At the PET-OMat-S (machine-learned potential) level, Cu3 Fe1 N6 Si6 in P-31m shows a heat of formation of 0.62 eV/atom.
At the GGA-PBEsol level, Hf1 Mo2 Pt2 Ti3 in I4mm (+1.2% biaxial strain in the (110) plane) shows a calculated VBM–CBM gap of 0.00 eV.
At the GGA-PBEsol level, MgZn3Te4 in Pm shows a lowest q = 0 optical phonon frequency ν_opt (minus sign if imaginary) of 37.13 cm-1.
At the GGA-PBEsol level, C4 Nb2 Ta1 V1 in Pmm2 shows a density of 9.203 g/cm³, an average nearest-neighbor distance ⟨d_NN⟩ of 2.162 Å, an a-axis length of 3.098 Å, a lattice constant b of 4.384 Å, a c lattice constant of 6.188 Å and an average distance from the V site to its 6 nearest neighbors of 2.160 Å.
At the RPA@r2SCAN level, ordered AlSb0.5As0.5 in P-4m2 shows a formation energy referenced to the F-43m phases of AlAs and AlSb of 28.48 meV atom⁻¹.
According to HSE, Ge1 K2 Mg3 P4 in C222 has a calculated VBM–CBM gap of 1.57 eV.
According to GGA-PBEsol, Ge1 V5 in Cmmm (on the lattice of V5Sn) has a lowest q = 0 optical phonon frequency ν_opt (minus sign if imaginary) of 96.74 cm-1.
According to AM05, Sr2TlTaO6 in Fm-3m has a m_e* of 0.36 mₑ.
According to PET-MAD-S 1.6 (machine-learned potential), Hf2 N3 Na1 in P-3m1 (-0.5% biaxial strain in the (0001) plane) has a ΔE vs. the undeformed cell of 1.036 meV atom⁻¹ and a mean in-plane stress (negative in compression) of -2.594 GPa.
According to HSE, Al1 La3 Mg3 Zn2 in P-62m has a lowest q = 0 optical phonon frequency ν_opt (minus sign if imaginary) of 71.88 cm-1.
At the HSE level, Ti2Te in P63/mmc (remark: without LO-TO splitting) shows a highest phonon wavenumber at q = 0 (without LO–TO splitting) of 336 cm-1.
According to r2SCAN+rVV10, Mn3ReGa4Si4 in I4mm (remark: doubtful: it includes the strain energy of another functional's geometry) has a heat of formation of -0.20 eV/atom.
As measured, SrC2 (C2/c) has a = 7.045, b = 4.468, c = 7.684 Å (powder X-ray diffraction, on the paper's own axes). As measured, SrC2 (I4/mmm) has a density of 3.26 g/cm³ (X-ray density). At the r²SCAN level, SrC2-II in C2/c shows an a-axis length of 7.041 Å, a lattice constant b of 4.458 Å, a density of 3.207 g/cm³, an average nearest-neighbor distance ⟨d_NN⟩ of 1.754 Å and a Sr–neighbour distance averaged over the 8 closest atoms of 2.877 Å.
According to TASK, Cu2 S3 Se1 Si1 Sr1 in P1 has a directionally averaged hole effective mass (harmonic mean) of 1.380 mₑ.
At the GGA-PBEsol level, Hf1 Sn1 Ti2 in Cmcm shows a bulk modulus of 122 GPa.
At the HSE level, NbF4 (niobium tetrafluoride) in I4/mmm (-1% uniaxial strain along [100]) shows an average DOS within approximately ±0.2 eV of the Fermi level of 0.249 states/eV per atom.
According to LDA, Ge1 Si5 in Cmc21 has an average volume per atom of 21.6 Å^3/atom.
At the PBEsol+SOC level, Fe1 Rh1 Zr2 in P4/mmm shows a magnetic moment per atom of 0.20 μB per atom.
According to optB88-vdW, Li1 Sb1 Sr1 in P-6m2 has a m_e* of 0.55 mₑ.
According to PET-MAD-S 1.6 (machine-learned potential), As1 Be1 Cs1 in P-6m2 has a bulk modulus of 38 GPa.
At the HSE level, L12 Ni3In (-2.4% uniaxial strain along [001]) shows an average DOS within approximately ±0.2 eV of the Fermi level of 0.320 states/eV per atom, a spin polarisation in the vicinity of the Fermi level of -4.82 %, a max. atomic spin moment m_s of 0.627 μB, a ΔE vs. the undeformed cell of 1.630 meV atom⁻¹ and a σ_uniaxial (tensile > 0) of -1.325 GPa.
In the lab, unstrained Nb3Rh (Pm-3n) shows a volume of 16.73 Å³/atom (diffraction). At the r2SCAN-L level, Nb3Rh in Pm-3n (+0.75% biaxial strain in the (001) plane) shows an average volume per atom of 17.4 Å^3/atom.
At the PET-OMAD-S (machine-learned potential) level, Hf2TaNbGe2 in Immm (+1.5% shear strain between [001] and [010]) shows a lowest q = 0 optical phonon frequency ν_opt (minus sign if imaginary) of 85.17 cm-1.
At the LDA level, Cu1 Ni1 Sn4 in P4/mmm shows an average DOS within approximately ±0.2 eV of the Fermi level of 0.366 states/eV per atom.